Hf2La2O5Se2 (I4/mmm)
functional: HSE06
computed minimum vertical band gap: 2.818 eV

chalcopyrite CdSiAs2 (I-42d), -2.25% biaxial strain in the (100) plane
functional: LDA
computed minimum vertical band gap: 0.528 eV
experiment: unstrained CdSiAs2 (I-42d): band gap 1.55 eV

Zr2Sn3Se10 (C2/m), +1.6% uniaxial strain along [010], other dimensions held
functional: rev-vdW-DF2
remark: doubtful: the gap is so narrow that the bands may be crossed or inverted
computed minimum vertical band gap: 0.214 eV

C18H10Cl2O2S2 (P-1), at a pressure of 1 GPa
functional: HSE06+D3
computed minimum vertical band gap: 2.002 eV
experiment: C18H10Cl2O2S2 (P-1) at ambient pressure: optical gap 2.08 eV (295 K, optical spectroscopy)

Se8Sn3Zr (P-3m1)
functional: SCAN+rVV10
computed minimum vertical band gap: 0.465 eV

C14Cl8S2 (P21/c)
functional: B3PW91
remark: doubtful: differences from other cells or methods may come from unequal k-meshes, smearings or other settings
computed minimum vertical band gap: 3.415 eV

Ba2Br2S (R-3m), same cell size and shape as Pb2SBr2
functional: DD-RSH-CAM
computed minimum vertical band gap: 4.872 eV

CaCs2S4Zn2 (C2/m)
functional: r2SCAN+SOC
computed minimum vertical band gap: 3.081 eV

Ca2InO6Sb (R3)
functional: RS-DDH
computed minimum vertical band gap: 4.613 eV
experiment: Ca2InO6Sb (P21/c): band gap 4.5 eV (powder, diffuse reflectance)

InS (Pnnm), [100] axis strained uniaxially by +1.5%
functional: DD-RSH-CAM
computed minimum vertical band gap: 2.793 eV
experiment: unstrained InS (orthorhombic, Pnnm): smallest direct gap 2.58 eV (single crystal, 10 K, optical absorption)

Rb2CuAuC4 (P4/mmm)
functional: DSH
computed minimum vertical band gap: 4.464 eV

AlCu2InO4 (R-3m), same cell size and shape as Cu2InGaO4
functional: PBEsol
computed minimum vertical band gap: 0.909 eV

O3SiZn (Ibam)
functional: mBJ
remark: doubtful: a label or description may not fit the structure that was computed
computed minimum vertical band gap: 6.130 eV

PbHg2ZnTe4 (R3m)
functional: HSE06
computed minimum vertical band gap: 0.896 eV

C7H7NO2Se4 (P21/c)
functional: HSE06+D3
computed minimum vertical band gap: 2.355 eV
hole effective mass (harmonic mean over directions): 2.619 m_e

Mg2SnS2Te (P3m1)
functional: PBEsol
computed minimum vertical band gap: 1.360 eV

ordered ZrS0.5Se1.5, two-dimensional (2D) nanosheet
functional: HSE06@PBE
computed minimum vertical band gap: 1.583 eV

Ca2P2SeSr2 (I4/mmm), at a pressure of 1 GPa
functional: EV93
computed minimum vertical band gap: 1.041 eV

Ga2SeS (P2/m)
functional: PBEsol
computed minimum vertical band gap: 1.605 eV

Ag2BiO4Sb (C2), same cell size and shape as K2BiSbO4
functional: LDA
computed minimum vertical band gap: 0.575 eV

O3SnZr (P4mm), [110] axis strained uniaxially by +1%
functional: PBEsol
computed minimum vertical band gap: 1.982 eV

Al2SSe2 (I41md), at a pressure of 2 GPa
functional: PBEsol
computed minimum vertical band gap: 2.252 eV

Br2Sn (Pnma), [001] axis strained uniaxially by -3%
functional: HSE06
computed minimum vertical band gap: 3.190 eV
experiment: unstrained Br2Sn (Pnma): band gap 3.4 eV (powder, 300 K, diffuse reflectance)

Cu3Se2Tl (C2/m), (001) biaxial strain, ε_∥ = +3%, ε_⊥ = 0
functional: HSE06
computed minimum vertical band gap: 1.158 eV
strain energy per atom: 8.932 meV atom⁻¹
average in-plane stress (σ_xx + σ_yy)/2 (tensile > 0): 2.154 GPa